Calculated properties

r2SCAN+D4 gives NbSeBr in R3m (remark: the magnetic order is undecided) a largest atomic moment of 0.45 μB, a magnetisation of 0.08 T and a lead of parallel spins over the best other order of 0.0 meV per magnetic atom.
r2SCAN+rVV10, from the Fermi surface predicts that B3 Mo2 Ni1 Ti1 in #63 has a mean plasma frequency of 3.57 eV.
r2SCAN+rVV10 predicts that Zn2NCl in I-42d has a theoretical band gap of 2.21 eV. In the lab, Zn2NCl (Pna21) shows a band gap of 3.21 eV.
r²SCAN gives K2Al2Sb2O7 in R-3m a Debye mean of the sound speeds of 2.61 km/s, a highest sound speed in any direction of 6.24 km/s, a lowest sound speed in any direction of 1.56 km/s, an acoustic impedance of a polycrystal of 16.7 MRayl and a least lattice thermal conductivity at 300 K by Cahill's model of 0.74 W/(m K).
G0W0@r2SCAN gives Ca1 N2 Si1 in #9 (gap: G0W0) a theoretical least direct gap by G0W0, before the exciton of 6.03 eV.
r2SCAN+rVV10 predicts that marcasite FeTe2 in Pnnm has a density of 8.23 g/cm³, an energy above competing phases of -35 meV/atom and a cohesive energy of 3.41 eV/atom. Experiment gives it a density of 8.094 g/cm³ (frohbergite, X-ray) and a cohesive energy of 3.02 eV per atom (atomization enthalpy at 298 K, from formation enthalpy).
r2SCAN with independent particles and HSE06's gap, at long wavelengths gives B2 Mg1 O8 Sn4 in #81 a long-wave birefringence by independent particles of 0.067 and a long-wave refractive index by independent particles of 2.02.
HSE06 gives LiSnN in P63mc a theoretical band gap of 1.49 eV.
at 0 K, r2SCAN predicts that Cd1 Hg1 Si1 Te4 in #113 has a largest clamped Pockels coefficient r of 10.78 pm/V, a largest clamped n³r of 267.4 pm/V and a largest clamped n³r over the permittivity along the field of 18.85 pm/V.
r²SCAN predicts that Cu2 Ga1 Sr1 in #166 (wavelength: 497, thickness: 10) has a redness a* of 8, a yellowness b* of 8, a chroma C* of 12, a share of sunlight that a flat surface absorbs of 33 %, a transmittance of daylight through a film 10 nm thick of 53 % and a width of the hyperbolic range of photon energy of 0.47 eV.
r2SCAN+rVV10 predicts that Pd1 Yb1 in #198 (remark: the magnetic order is undecided) has a largest atomic moment of 0.28 μB, a magnetisation of 0.00 T, a size of the spin polarisation at Fermi level of 0.0 % and a lead of parallel spins over the best other order of -3 meV per magnetic atom.
r²SCAN predicts that B1 C7 K1 in #187 (temperature: 300) has a lattice thermal conductivity in its best direction at 300 K by the Boltzmann equation in r2SCAN of 108.25 W/(m K), a lattice thermal conductivity in r2SCAN at 300 K in the worst direction of 3.81 W/(m K), a ratio of the lattice thermal conductivity in r2SCAN at 300 K in the best direction to that in the worst of 28.4, a mean lattice thermal conductivity with one isotope of each element at 300 K by the Boltzmann equation in r2SCAN of 80.09 W/(m K), a mean width of the phonons, as a share of their frequency, at 300 K by the Boltzmann equation in r2SCAN of 1.2 % and a free path beyond which half of the heat is carried at 300 K by the Boltzmann equation in r2SCAN of 51.7 nm.
r2SCAN, static, by perturbation theory gives Li2CdSiS4 in Pmn21 a powder-averaged static d of 3.69 pm/V and a largest static d for like polarisations of 6.98 pm/V.
r²SCAN gives Ag1 Au1 Na4 in #124 a density of 4.28 g/cm³, an energy above competing phases of 13 meV/atom, a cohesive energy of 1.91 eV/atom and a states at Fermi level of 0.32 per eV per atom.
HSE06 predicts that Ba1 H2 S1 Se1 in #2 has a theoretical least direct gap of 4.21 eV.
r²SCAN gives Na12BeTe3F8 in I-43m a share of the positive part of the expansion at 300 K that modes with a negative Grüneisen parameter cancel, by r2SCAN of 0.0 % and a product of Young's modulus and the square of r2SCAN's mean linear expansion at 300 K of 54.6 J/(m³ K²).
PBEsol gives Ir4 Mg1 in #87 (wavelength: 633, thickness: 10) a yellowness b* of -1, a chroma C* of 1, a share of sunlight that a flat surface absorbs of 31 %, a transmittance of daylight through a film 10 nm thick of 8 %, a width of the hyperbolic range of photon energy of 0.00 eV and a contrast of the reflectance between polarisations at 633 nm of 3 points.
self-consistent phonons (a learned potential corrected by r2SCAN, on DFT's structure as the potential relaxed it when warm) predicts that Ag1 I2 Li1 in #123 (temperature: 300) has a lowest static frequency in the superlattice at 300 K by SCPH in a potential corrected to r2SCAN of 18 cm⁻¹, a static frequency of the softest mode that doubles the cell at 300 K by SCPH in a potential corrected to r2SCAN of 23 cm⁻¹, a static frequency of the lowest optical mode at Γ at 300 K by SCPH in a potential corrected to r2SCAN of 31 cm⁻¹, a static frequency of the lowest optical mode at Γ, if it's polar, at 300 K by SCPH in a potential corrected to r2SCAN of 31 cm⁻¹, an anharmonicity σ at 300 K by SCPH as relaxed by a learned potential corrected to r2SCAN of 0.55 and a vibrational free energy at 300 K by SCPH in a potential corrected to r2SCAN of -79.7 meV per atom.
r2SCAN+rVV10 gives AlO(NO3) in P21/m a formation energy of -1.47 eV/atom.
vdW-DF-cx gives rhombohedral CsGeI3 a density of 4.72 g/cm³ and an energy above competing phases of 0 meV/atom.
r²SCAN predicts that F6 Li3 Sc1 in #150 has a bulk modulus of 58 GPa.
r2SCAN, of the electrons alone, at long wavelengths predicts that Ba2 Cl1 Cs1 S4 Sn1 in #14 has a birefringence of 0.033 and a refractive index of 2.040.
r2SCAN, of the electrons alone, at long wavelengths predicts that TlCuThSe3 in Cmcm has a birefringence of 0.264 and a refractive index of 2.785.
r²SCAN gives Fe3NiN in Pm-3m a spin polarisation of the current, negative for the minority spin of -8 %.
r2SCAN, from the optical spectrum predicts that Ir1 P1 Y1 in #109 has a plasma energy of the free electrons of 3.83 eV.
derived from perturbation theory for the dielectric response (r2SCAN) gives In1 Si1 Te3 in #148 a largest principal refractive index of 3.50 and a mean Born charge of In of 3.68 e.
r²SCAN predicts that LaMg2Sn2 in I4/mmm has a formation energy of -0.54 eV/atom.
r²SCAN gives In1 S4 Ta2 in #44 a states at Fermi level of 0.32 per eV per atom.
r2SCAN+rVV10 gives Nb1 O6 V1 Zn1 in #8 a lowest optical vibration of -10 cm⁻¹ and a highest vibration at Γ, with the longitudinal shift of 976 cm⁻¹.
r2SCAN+rVV10 predicts that As1 Ge2 in #166 has a volume of 23.0 Å³/atom.
optB86b-vdW predicts that MgAl2Sb2Se4 in P-3m1 has a volume of 26.9 Å³/atom.
PBEsol, quasi-harmonic to first order predicts that NbOs3 in P63/mmc has a mean linear thermal expansion at 300 K by PBEsol of 6.8 10⁻⁶/K, a mean linear thermal expansion from 300 to 1000 K by PBEsol of 7.2 10⁻⁶/K and a mean Grüneisen parameter at 300 K by PBEsol of 2.55.